First-principles data

Formula  Space group  Functional  Cell volume per atom [A^3/atom]  observed
A-type Y2O3  P-3m1  LDA+SOC  12.9  Y2O3 (Ia-3): volume = 14.91 Å³/atom (diffraction)